compound  symmetry  case  functional  remark  result  experimental value
monoclinic Ba2LuBiO6  C2/m  -  SCAN  -  conduction-band effective mass 0.35 m₀  -
tetragonal TaTiMoPd  P4mm  -  r2SCAN  -  unit-cell parameter a 3.224 angstrom; cell parameter along the c axis 6.234 angstrom; mass per unit volume 11.05 g/cm³; mean nearest-neighbor separation 2.737 angstrom; minimum distance from Mo to its nearest neighbors 2.721 angstrom; maximum first-shell Mo–neighbour separation r_max 3.224 angstrom  -
orthorhombic PdO2F  C2221  cell parameters taken from NiO2F  HSE03+SOC  -  density of states within about 0.2 eV of the Fermi energy 0.297 states/eV per atom  -
tetragonal Cs2MgSnTe4  I-42m  -  PET-MAD-S 1.6 (machine-learned potential)  -  lowest optical phonon frequency at Γ (imaginary shown as negative) 40.46 cm-1  -
monoclinic Ca5MgTe5S  Cm  (100) plane strained biaxially by +1.5%  PET-MAD-S 1.6+D3(BJ) (machine-learned potential)  -  atomic volume 30 Å³/atom  -
FeNi7  P-6m2  -  HSE06  -  E_form -0.1 eV per atom  -
triclinic C10H10Br2N2  P-1  4 GPa  rVV10  without LO-TO splitting  highest Γ-point phonon frequency 3189 cm-1  -
orthorhombic SrMg2Pd  Cmcm  -  BEEF-vdW  -  atomic volume 26 Å³/atom  -
tetragonal Ir5Cu  P4/mmm  -  SevenNet-l3i5 (machine-learned potential)  -  lowest optical phonon frequency at Γ (imaginary shown as negative) 57.95 cm-1  -
tetragonal YGaSnSi  P4/mmm  cell parameters taken from YGaSiGe  r²SCAN+SOC  -  density of states within about 0.2 eV of the Fermi energy 0.410 states/eV per atom  -
HfCo4Ge6  I-42m  -  HSE06  doubtful: the average over energy may be far from the value at the Fermi level itself, and can even change the other way  density of states within about 0.4 eV of the Fermi energy 0.350 states/eV per atom  -
tetragonal Cs2FeH4  I4/mmm  -  SevenNet-0 (machine-learned potential)  -  lowest optical phonon frequency at Γ (imaginary shown as negative) -208.5 cm-1  -
monoclinic ordered Hf0.5Ti0.5SSe  Cm  -  rVV10  -  average of the 6 shortest interatomic distances from the Ti site 2.542 angstrom  -
monoclinic In8Sn3  C2/m  -  optB88-vdW  -  calculated band gap 0.0 eV  -
cubic YGaH6  Fm-3m  -  revPBE0  -  calculated band gap 3.7 eV  -
N-Nb2O5  C2/m  -1.5% biaxial strain in the (100) plane  r2SCAN  -  atomic volume 14 Å³/atom  unstrained Nb2O5 (C2/c): volume 11.91 Å³/atom (diffraction)